La2BiO2 in I4/mmm (+2.25% shear strain between [001] and [100]) was studied in r2SCAN+D4, where its mean density of states in a window of roughly ±0.2 eV centred on EF equals 0.153 states/eV per atom. Within PBEsol, IrSiSe in P21/c, monoclinic is found to have a calculated smallest direct gap of 1.185 eV. Within BEEF-vdW, Al2B2P3As in P3m1, trigonal is found to have a calculated smallest direct gap of 0.247 eV. Within SCAN+rVV10, ordered Sn0.5Ge0.125Si0.375 in R3m, rhombohedral (sheared by +6.75% between the [1-100] and [0001] axes) is found to have a calculated VBM–CBM gap of 0.00 eV. CaAl4O7 in C2/c was studied in LDA, where its average volume per atom equals 12.1 Å3/atom. When it is measured, the volume is 12.42 Å³/atom (295 K, diffraction). CsNaAg2Se2 in P-3m1, trigonal was studied in PBEsol+D3(BJ) (remark: doubtful: the gap is so narrow that the bands may be inverted), where its electron effective mass m* equals 0.05 mₑ. MoAs in P-6m2, hexagonal was studied in r2SCAN+rVV10, where its mean density of states in a window of roughly ±0.4 eV centred on EF equals 0.439 states/eV per atom. Within WC, Sr2CN2O in R-3m (remark: doubtful: it includes the strain energy of another functional's geometry) is found to have a heat of formation of -1.52 eV per atom. Within TPSS, Ca2AuPd in Fm-3m is found to have a mean density of states in a window of roughly ±0.2 eV centred on EF of 0.447 states/eV per atom. LiCu3 in Pm-3m, cubic was studied in SevenNet-0 (machine-learned potential), where its average volume per atom equals 11.9 Å3/atom. KTlSe3 in Cmc21 was studied in GW (G0W0@HSE06), where its calculated VBM–CBM gap equals 1.61 eV. Within N12-SX, GeSi3C4 in P-4m2 is found to have a calculated VBM–CBM gap of 2.19 eV. ordered Mg0.75Zn0.25Se in R-3m, rhombohedral was studied in PBEsol, where its hole effective mass (harmonic mean over directions) equals 0.563 mₑ, its Voigt–Reuss–Hill shear modulus equals 41.06 GPa, its E_VRH equals 102.8 GPa, its C11 equals 124.2 GPa and its C12 equals 43.50 GPa. MgSn2HgTe4 in P2/m was studied in PET-OMAD-S (machine-learned potential), where its Voigt–Reuss–Hill shear modulus equals 18.19 GPa, its E_VRH equals 48.44 GPa, its Voigt-Reuss-Hill Poisson ratio ν_VRH equals 0.332, its polycrystalline P-wave velocity equals 3.199 km s⁻¹, its isotropic aggregate VS equals 1.606 km s⁻¹ and its Debye temperature from elastic constants equals 175.3 K. Ca2NiPtN in P4/mmm, tetragonal was studied in r²SCAN, where its bulk resistivity × MFP, basal plane equals 161.7 10⁻¹⁶ Ω m², its ρ × λ parallel to the c axis equals 7.591 10⁻¹⁶ Ω m², its Voigt-Reuss-Hill Poisson ratio ν_VRH equals 0.273, its polycrystalline P-wave velocity equals 4.924 km s⁻¹, its isotropic aggregate VS equals 2.751 km s⁻¹ and its Debye temperature from elastic constants equals 352.6 K. HfGeO4 in I41/amd was studied in r²SCAN, where its average volume per atom equals 11.5 Å3/atom. Experiment gives HfGeO4 (I41/a) a volume of 10.34 Å³/atom (diffraction).